{"formula": "rhombohedral AsSb₃Se₂Te₄", "sg": "R3m", "xc": "DFT (LDA)", "remark": "doubtful: the gap is so narrow that the bands may be crossed or inverted", "computed minimum direct band gap [eV]": 0.048}
{"formula": "monoclinic Mg₅ZnO₆", "sg": "P2/m", "case": "uniaxial strain ∥ [001]: -3.6%, transverse dimensions constant", "xc": "HSE06@PBE", "computed minimum direct band gap [eV]": 5.643}
{"formula": "CdI2-type hafnium(IV) sulfide", "xc": "HSE06@PBE", "computed minimum direct band gap [eV]": 2.814}
{"formula": "hexagonal diamond elemental silicon", "sg": "P6₃/mmc", "xc": "DFT (LDA)", "computed minimum direct band gap [eV]": 1.079, "experimental value": "Si (Fd-3m): smallest direct gap 3.37 eV (0 K, at Gamma point)"}
{"formula": "trigonal ScGe₂SbTe₅", "sg": "P3m1", "xc": "PBE0", "computed minimum direct band gap [eV]": 1.276}
{"formula": "CdInAlO₄", "case": "isolated sheet", "xc": "HSE06@PBE", "computed minimum direct band gap [eV]": 1.653}
{"formula": "InCu7O4", "sg": "P2/m", "xc": "HSE06+D3(BJ)", "computed minimum direct band gap [eV]": 1.363}
{"formula": "HgO", "sg": "P3221", "case": "-1.5% biaxial strain in the (0001) plane", "xc": "PBE+D3(BJ)", "computed minimum direct band gap [eV]": 1.257}
{"formula": "β-quartz silicon(IV) oxide", "xc": "DFT (PBE)", "computed minimum direct band gap [eV]": 5.752, "experimental value": "SiO2 (P42/mnm): optical gap 8.75 eV (single crystal, 290 K, optical absorption threshold)"}
{"formula": "orthorhombic GeSi₂O₆", "sg": "C222", "case": "biaxial ε∥ = -0.8%, (010) plane", "xc": "DFT (PBEsol)", "computed minimum direct band gap [eV]": 4.484}
{"formula": "TlKPb2I6", "sg": "P4/mmm", "case": "on the lattice of CsKPb2I6", "xc": "DFT (r2SCAN)", "computed minimum direct band gap [eV]": 1.700}
{"formula": "cubic BaSrHf₂O₆", "sg": "Fm3̄m", "case": "biaxial ε∥ = -3.6%, (001) plane", "xc": "WC", "computed minimum direct band gap [eV]": 3.463}
{"formula": "WO3", "sg": "P-421m", "case": "+1.5% biaxial strain in the (001) plane", "xc": "AM05", "computed minimum direct band gap [eV]": 1.558, "experimental value": "unstrained WO3 (P21/c): smallest direct gap 3.5 eV (direct optical gap, photoelectrochemical)"}
{"formula": "monoclinic Mg₂Cd₆S₃Se₅", "sg": "Cm", "case": "biaxial ε∥ = +1%, (001) plane", "xc": "DFT (r2SCAN)", "computed minimum direct band gap [eV]": 1.411}
{"formula": "W4S3Se5", "sg": "P3m1", "case": "+2% biaxial strain in the (0001) plane", "xc": "HSE06@PBE", "computed minimum direct band gap [eV]": 1.134}
{"formula": "MoW3Se6Te2", "case": "sheet", "xc": "DFT (r2SCAN)", "computed minimum direct band gap [eV]": 1.517}
{"formula": "ScIn3N4", "sg": "Cm", "xc": "hybrid DFT (HSE06)", "computed minimum direct band gap [eV]": 1.866}
{"formula": "rhombohedral ScInAl₂O₆", "sg": "R3", "xc": "hybrid DFT (HSE06)", "computed minimum direct band gap [eV]": 5.279}
{"formula": "ScZnAlO4", "sg": "R3m", "case": "+0.75% biaxial strain in the (0001) plane", "xc": "DFT (PBE)", "computed minimum direct band gap [eV]": 3.557}
{"formula": "baddeleyite-type titanium(IV) oxide", "sg": "P2₁/c", "case": "biaxial ε∥ = -1.5%, (010) plane", "xc": "HSE03", "computed minimum direct band gap [eV]": 3.447, "experimental value": "unstrained TiO2 (anatase, I41/amd): smallest direct gap 3.98 eV (experiment quoted from earlier work)"}
{"formula": "WMoO6", "case": "sheet", "xc": "hybrid DFT (HSE06)", "computed minimum direct band gap [eV]": 1.942}
{"formula": "tetragonal Ca₆N₂PAs", "sg": "P4/mmm", "xc": "PBE0@PBE", "computed minimum direct band gap [eV]": 2.440}
{"formula": "Cs2AgGaF6", "sg": "Fm-3m", "xc": "hybrid DFT (HSE06)", "computed minimum direct band gap [eV]": 4.682}
{"formula": "gray elemental selenium", "case": "at a pressure of 6 GPa", "xc": "PBE+D3(BJ)", "remark": "doubtful: the gap is so narrow that the bands may be crossed or inverted", "computed minimum direct band gap [eV]": 0.052, "experimental value": "Se (P3221) at ambient pressure: smallest direct gap 1.95 eV (at an unstated temperature)"}
{"formula": "NaInS2", "sg": "R-3m", "xc": "DFT (LDA)", "computed minimum direct band gap [eV]": 1.929}
{"formula": "Ti3ZrO8", "sg": "P-4m2", "xc": "DFT (r2SCAN)", "computed minimum direct band gap [eV]": 2.790}
{"formula": "4H-SnS2", "sg": "P63mc", "xc": "hybrid DFT (HSE06)", "computed minimum direct band gap [eV]": 2.223, "experimental value": "SnS2 (CdI2 type (C6), P-3m1): smallest direct gap 2.88 eV (direct transition, optical absorption)"}
{"formula": "orthorhombic Ga₂AlBN₄", "sg": "Pmm2", "xc": "rVV10", "computed minimum direct band gap [eV]": 2.080}
{"formula": "CdPSe₃", "case": "isolated sheet, in-plane εxx = εyy = +2%", "xc": "HSE06@PBE", "computed minimum direct band gap [eV]": 2.459}
{"formula": "rhombohedral BaSnS₂", "sg": "R3̄m", "case": "with the lattice vectors of PbSnS₂", "xc": "PBE0", "computed minimum direct band gap [eV]": 2.369, "experimental value": "unstrained BaSnS2 (monoclinic, P21/c): band gap 2.4 eV"}
{"formula": "orthorhombic Zr₃TiS₈", "sg": "Amm2", "xc": "HSEsol", "computed minimum direct band gap [eV]": 1.284}
{"formula": "rhombohedral scandium orthoaluminate (ScAlO₃)", "sg": "R3c", "xc": "GW (G₀W₀@PBE)", "computed minimum direct band gap [eV]": 7.524}